As measured, AlN (F-43m) has a smallest direct gap of 5.93 eV (film, spectroscopic ellipsometry).
Q: What does HSE06@PBE give for the layered hexagonal aluminum nitride (11$\bar{2}$0) surface (d$_{slab}$ = 13.2 Å)?
A: The calculated lowest direct band-gap energy E$_{dir}$ is 3.209 eV.

Measurements on bulk AlP (F-43m) find a smallest direct gap of 3.6 eV (298 K, at zone centre).
Task: estimate the WC result for the cubic aluminium phosphide (110) surface (d$_{slab}$ = 9.7 Å).
Answer: calculated lowest direct band-gap energy E$_{dir}$ 1.252 eV

Q: What does HSE06@PBE give for a two-dimensional crystal of Bi$_{2}$Sb$_{2}$SeS$_{3}$Te$_{2}$ in Pm (2 layers thick)?
A: The calculated lowest direct band-gap energy E$_{dir}$ is 1.250 eV.

Task: estimate the PBE0@PBE result for Al$_{2}$GaP$_{2}$As in Imm2.
Answer: calculated lowest direct band-gap energy E$_{dir}$ 2.956 eV

Task: estimate the DFT-r2SCAN result for the ordered In$_{0.75}$Ga$_{0.25}$N (11$\bar{2}$0) surface in R3m (d$_{slab}$ = 3.4 Å).
Answer: calculated lowest direct band-gap energy E$_{dir}$ 1.572 eV

Q: What does DFT-HSE06 give for a (100)-cut slab of ordered Zr$_{0.5}$Ti$_{0.5}$O$_{2}$ (ca. 10 Å thick, outermost oxygen exchanged for selenium)?
A: The calculated lowest direct band-gap energy E$_{dir}$ is 3.473 eV.

Task: estimate the PBE0@PBE result for phenacite-type germanium(IV) nitride.
Answer: calculated lowest direct band-gap energy E$_{dir}$ 3.867 eV

Task: estimate the HSE06@PBE result for the (110) surface of HfSiO4 in I41/amd (4.7 Å film).
Answer: calculated lowest direct band-gap energy E$_{dir}$ 5.812 eV

As measured, In0.5Al0.5N (alloy, wurtzite, P63mc) has an optical gap of 2.56 eV (film, sputtered on sapphire, degenerate n-type 10^20-10^21 cm-3, Burstein-Moss shifted).
Q: What does HSE06@PBE give for the ordered In$_{0.5}$Al$_{0.5}$N (010) surface in Pmc2$_{1}$ (d$_{slab}$ = 17.3 Å)?
A: The calculated lowest direct band-gap energy E$_{dir}$ is 2.278 eV.

Task: estimate the DFT-HSE06 result for the SnPbS$_{2}$ (110) surface in P4/mmm (d$_{slab}$ = 8.8 Å).
Answer: calculated lowest direct band-gap energy E$_{dir}$ 0.608 eV

Q: What does DFT-HSE06 give for the SrLi$_{4}$CTe (11$\bar{2}$0) surface in R3m (d$_{slab}$ = 8.5 Å) (remark: doubtful: the cells may differ in a second way, such as a distortion that only some of them made, so their differences needn't come from the stated change)?
A: The calculated lowest direct band-gap energy E$_{dir}$ is 0.475 eV.

As measured, BP (F-43m) has a smallest direct gap of 4.25 eV (film, photo- and electroreflectance).
Task: estimate the DFT-HSE06 result for the (110) surface of zinc-blende BP in F-43m (9.6 Å film).
Answer: calculated lowest direct band-gap energy E$_{dir}$ 2.347 eV